Compound	Space group	System	Theory	Remark	Result	experiment
Pb2ZrHfO6	P4/mmm	on the lattice of Pb2ZrTiO6	DFT-PBE	-	calculated E<sub>g</sub> 2.4 eV	-
Li<sub>2</sub>TaNbO<sub>6</sub> (lithium tantalum niobium oxide)	R3, #146	uniaxially strained by +2.4% along [0001]	DFT-PBE	-	calculated E<sub>g</sub> (direct) 3.520 eV	-
Sn<sub>3</sub>Ge<sub>3</sub>N<sub>8</sub>	Pm, #6	under biaxial strain of +2.25% in the (100) plane	DFT-PBE	-	mean atomic volume 15 A^3/atom	-
In<sub>4</sub>Ga<sub>4</sub>SSe<sub>7</sub>	P3m1, #156	at p = 2 GPa	PBE+D3(BJ)	-	mean atomic volume 25 A^3/atom	-
CoNi2Pd	I-4m2	-	EAM (force field)	-	B<sub>0</sub> 160 GPa	-
L12 PdAu<sub>3</sub>	Pm-3m, #221	-	WC	doubtful	D(E) averaged from about 0.2 eV below to about 0.2 eV above E<sub>F</sub> 0.316 states/eV per atom	-
Sn2GeSi	Pmm2	-	GFN1-xTB (tight binding)	without LO-TO splitting	highest phonon wavenumber at q = 0 (without LO–TO splitting) 345 cm^-1	-
Hf<sub>2</sub>ZrC<sub>2</sub>N	P-3m1, #164	in the Hf<sub>2</sub>TaC<sub>2</sub>N lattice	WC	-	D(E) averaged from about 0.2 eV below to about 0.2 eV above E<sub>F</sub> 0.162 states/eV per atom	-
Ta<sub>7</sub>NbC<sub>2</sub>N<sub>2</sub>	Pm, #6	-	r2SCAN+SOC	-	D(E) averaged from about 0.4 eV below to about 0.4 eV above E<sub>F</sub> 0.363 states/eV per atom	-
NaH6TeO6F	R3	-2.4% uniaxial strain along [0001], other dimensions held	HSE06@PBE	-	calculated E<sub>g</sub> (direct) 5.737 eV	-
Mg<sub>2</sub>CdCaO<sub>4</sub> (magnesium cadmium calcium oxide)	Cm, #8	-	PW91	-	harmonic mean of the directional hole effective masses 2.579 m0	-
TaSiC2	R3m	-	PET-OMat-S (machine-learned potential)	-	elastic tensor component C<sub>44</sub> 54.25 GPa; Poisson's ratio (Voigt–Reuss–Hill average) 0.301; aggregate compressional wave velocity V<sub>P</sub> 6.312 km/s; isotropic aggregate V<sub>S</sub> 3.368 km/s; Debye temperature from elastic wave velocities 483.9 K	-
Ag<sub>3</sub>Sn intermetallic	P-6m2, #187	-	DFT-PBE	doubtful	D(E) averaged from about 0.2 eV below to about 0.2 eV above E<sub>F</sub> 0.297 states/eV per atom; average Fermi velocity 11.05 10⁵ m/s	-
Ge<sub>3</sub>Si	R3m, #160	under biaxial strain of -3% in the (10-10) plane	PW91	-	frequency of the lowest Γ-point optical mode (negative values denote imaginary frequencies) 58.50 cm^-1	-
trigonal Li<sub>2</sub>ZrF<sub>6</sub>	-	under biaxial strain of -1% in the (0001) plane	DFT-PBEsol	-	frequency of the lowest Γ-point optical mode (negative values denote imaginary frequencies) 159.9 cm^-1; average electronic part of the relative permittivity 2.378; static refractive index n(0) averaged over directions 1.542; extraordinary minus ordinary refractive index 0.014	-
BiSb<sub>3</sub>S<sub>6</sub>	R3m, #160	in the BiSb<sub>3</sub>Se<sub>6</sub> lattice	PBE+D3(BJ)	-	average electron effective mass 0.23 m0	-
InTe (indium telluride)	C2/m, #12	at p = 1.5 GPa	vdW-DF-cx	-	mean atomic volume 29 A^3/atom	InTe (Fm-3m) at ambient pressure: volume = 29.22 Å³/atom (diffraction)
PbF<sub>2</sub> (lead fluoride)	Fm-3m, #225	-	PET-OMAD-S (machine-learned potential)	-	frequency of the lowest Γ-point optical mode (negative values denote imaginary frequencies) 105.0 cm^-1	-
S	Pm-3m, #221	uniaxially strained by +0.5% along [111]	AM05	-	D(E) averaged from about 0.2 eV below to about 0.2 eV above E<sub>F</sub> 0.443 states/eV per atom; average Fermi velocity 15.12 10⁵ m/s	-
MgGeSb2	R-3m	-	optB88-vdW	-	D(E) averaged from about 0.2 eV below to about 0.2 eV above E<sub>F</sub> 0.582 states/eV per atom; average Fermi velocity 7.160 10⁵ m/s	-
RuRh	C2	at 16 GPa	DFT-PBEsol	-	calculated E<sub>g</sub> 0.0 eV	-
Si	I-43m	at 1.5 GPa	GLLB-SC	-	calculated E<sub>g</sub> (direct) 2.358 eV	Si (Fd-3m) at ambient pressure: smallest direct gap = 3.34 eV (at zone centre)
Bi<sub>2</sub>TiFeO<sub>6</sub> (bismuth titanium iron oxide)	Amm2, #38	-	WC	-	highest spin magnetic moment among all atomic sites 3.386 μ_B	-
WSiC2	P3m1	-	PET-MAD-S 1.6 (machine-learned potential)	-	frequency of the lowest Γ-point optical mode (negative values denote imaginary frequencies) 55.78 cm^-1	-
Th<sub>2</sub>CeO<sub>6</sub> (thorium cerium oxide)	Immm, #71	-	r2SCANh	-	calculated E<sub>g</sub> (direct) 3.067 eV	-
Ge<sub>3</sub>Si<sub>5</sub>C<sub>4</sub>	Pm, #6	-	MS2	-	mean atomic volume 13 A^3/atom	-
WMo intermetallic	Cmmm, #65	under biaxial strain of +0.75% in the (010) plane	DFT-PBE	doubtful	E<sub>strained</sub> − E<sub>unstrained</sub> 2.085 meV per atom	-
Al<sub>4</sub>B<sub>4</sub>N<sub>4</sub>As<sub>3</sub>P	P-6m2, #187	-	r2SCAN+D3(BJ)-ATM	-	frequency of the lowest Γ-point optical mode (negative values denote imaginary frequencies) 27.19 cm^-1	-
ZrTiTe4	-	sheet, +0.75% biaxial strain in its plane	DFT-PBEsol	-	D(E) averaged from about 0.2 eV below to about 0.2 eV above E<sub>F</sub> 0.399 states/eV per atom; E<sub>strained</sub> − E<sub>unstrained</sub> 0.206 meV per atom; average in-plane stress σ<sub>2D</sub> (+ tensile, − compressive) 0.373 N/m	-
SnBi<sub>2</sub>Te<sub>4</sub> (tin bismuth telluride)	-	2D sheet	DFT-PBEsol	-	frequency of the lowest Γ-point optical mode (negative values denote imaginary frequencies) 24.82 cm^-1	-
MgZn<sub>3</sub>Se<sub>4</sub> (magnesium zinc selenide)	P3m1, #156	-	DFT-PBEsol	without LO-TO splitting	highest phonon wavenumber at q = 0 (without LO–TO splitting) 315 cm^-1	-
In<sub>2</sub>Ga<sub>2</sub>SSe<sub>3</sub>	P3m1, #156	-	vdW-DF	-	harmonic mean of the directional hole effective masses 0.437 m0	-